According to r2SCAN+D3(BJ), C<sub>8</sub>H<sub>8</sub>I<sub>4</sub> [P2<sub>1</sub>/c] (+2% uniaxial strain along [010]) has a calculated lowest direct band-gap energy E<sub>dir</sub> of 2.743 eV.
At the DFT-HSE06 level, Cl<sub>6</sub>NiRa [R-3m] (on the lattice of RaPdCl6) shows a calculated lowest direct band-gap energy E<sub>dir</sub> of 1.450 eV.
At the RS-DDH level, NaNbO<sub>3</sub> [P4mm] (+5.4% shear strain between [001] and [110]) shows a calculated lowest direct band-gap energy E<sub>dir</sub> of 4.800 eV. In the lab, unstrained NaNbO3 (Pbcm) shows a smallest direct gap of 4.45 eV (295 K, spectroscopic ellipsometry).
At the HSEsol level, ferrocene (C<sub>10</sub>H<sub>10</sub>Fe) [P2<sub>1</sub>/c] (at 4 GPa) shows a calculated lowest direct band-gap energy E<sub>dir</sub> of 4.921 eV.
At the DFT-r2SCAN level, AgLa<sub>3</sub>O<sub>6</sub> [P2/m] shows a calculated lowest direct band-gap energy E<sub>dir</sub> of 1.494 eV.
According to DFT-PBEsol, Ba<sub>2</sub>Bi<sub>2</sub>O<sub>7</sub> [C2/m] has a calculated lowest direct band-gap energy E<sub>dir</sub> of 1.167 eV.
At the DFT (LDA) level, HgIn2O4 [Fd-3m] shows a calculated lowest direct band-gap energy E<sub>dir</sub> of 0.411 eV.
At the DFT-HSE06 level, K2HgSnS4 [C2] (remark: doubtful: it relaxed to a cell whose proportions differ from the given one's by over 8%) shows a calculated lowest direct band-gap energy E<sub>dir</sub> of 2.735 eV and a harmonic mean of the directional hole effective masses of 1.421 m0.
According to BLYP, IrN<sub>2</sub> [P2<sub>1</sub>/c] has a calculated lowest direct band-gap energy E<sub>dir</sub> of 0.954 eV.
According to LMBJ, CaLi<sub>4</sub>Sb<sub>2</sub> [R-3m] has a calculated lowest direct band-gap energy E<sub>dir</sub> of 2.126 eV.
At the DFT-PBEsol level, BaO<sub>5</sub>PbZr [C2/c] shows a calculated lowest direct band-gap energy E<sub>dir</sub> of 1.128 eV.
At the GW (G0W0@HSE06) level, O<sub>6</sub>Y<sub>2</sub>Zn<sub>3</sub> [R3m] shows a calculated lowest direct band-gap energy E<sub>dir</sub> of 3.550 eV.
At the HSE06+D3(BJ) level, Cl<sub>6</sub>InLu [C2/c] shows a calculated lowest direct band-gap energy E<sub>dir</sub> of 5.021 eV.
At the HSE06@PBE level, HfSe<sub>10</sub>Sn<sub>4</sub> [P-3m1] (+0.5% biaxial strain in the (0001) plane) shows a calculated lowest direct band-gap energy E<sub>dir</sub> of 1.612 eV.
According to mBJ, ordered H<sub>3</sub>In<sub>0.5</sub>Ga<sub>0.5</sub>NF<sub>3</sub> [Cm] has a calculated lowest direct band-gap energy E<sub>dir</sub> of 7.847 eV.
According to DFT-HSE06, monoclinic CaGe<sub>2</sub>O<sub>5</sub> has a calculated lowest direct band-gap energy E<sub>dir</sub> of 4.608 eV.
At the rev-vdW-DF2 level, orpiment (As<sub>2</sub>S<sub>3</sub>) [P2<sub>1</sub>/c] (-2.4% uniaxial strain along [001]) shows a calculated lowest direct band-gap energy E<sub>dir</sub> of 1.786 eV. In experiments on unstrained As2S3 (phase not stated), the smallest direct gap is 2.9 eV (single crystal, optical absorption and reflectivity).
At the DFT-HSE06 level, tetragonal perovskite BaO<sub>3</sub>Ti (+5.4% shear strain between [100] and [001]) shows a calculated lowest direct band-gap energy E<sub>dir</sub> of 4.086 eV, a median of the energy distribution of optical transitions of 9.382 eV, an energy difference ΔE with respect to the unstrained lattice of 10.76 meV/atom and a τ of 5.573 GPa. When unstrained BaO3Ti (P4mm) is measured, the smallest direct gap is 3.05 eV (298 K, optical absorption).
According to DFT-HSE06, MgZrTe2 [P63/mmc] (at 2 GPa) has a calculated lowest direct band-gap energy E<sub>dir</sub> of 0.763 eV and a harmonic mean of the directional hole effective masses of 0.601 m0.
According to DD-RSH-CAM, Ba<sub>2</sub>SrTe<sub>3</sub> [P-3m1] has a calculated lowest direct band-gap energy E<sub>dir</sub> of 3.195 eV.
At the DFT-PBEsol level, Cl<sub>6</sub>PtRa [R-3m] (+0.75% biaxial strain in the (0001) plane) shows a calculated lowest direct band-gap energy E<sub>dir</sub> of 1.536 eV.
According to DFT (LDA), InCuPbS3 [Cmcm] has a calculated lowest direct band-gap energy E<sub>dir</sub> of 0.611 eV.
At the DFT-PBEsol level, Al<sub>2</sub>O<sub>5</sub>Sr<sub>2</sub> [P4/mmm] shows a calculated lowest direct band-gap energy E<sub>dir</sub> of 1.762 eV.
According to DD-RSH-CAM, AuO<sub>5</sub>PZr [C2/c] has a calculated lowest direct band-gap energy E<sub>dir</sub> of 5.238 eV.